HSE06 run on Ag3PS4 (P-43m), +1.5% biaxial strain in the (111) plane finished: mean atomic volume = 22.5 Å^3/atom; vs measured: unstrained Ag3PS4 (Pmn21): volume = 21.32 Å³/atom (diffraction)